First-principles data

Ga2SeS (R3m), -1% uniaxial strain along [1-100] / r2SCAN+D3(BJ) (remark: without LO-TO splitting) / highest zone-center phonon frequency 352 cm-1; vs measured: unstrained GaSe0.5S0.5 (alloy, layered hexagonal, P63/mmc): highest zone-centre phonon = 340 cm⁻¹ (Raman spectroscopy)
K2CdThTe4 (P2/m) / DFT (PBEsol) (remark: without LO-TO splitting) / highest zone-center phonon frequency 147 cm-1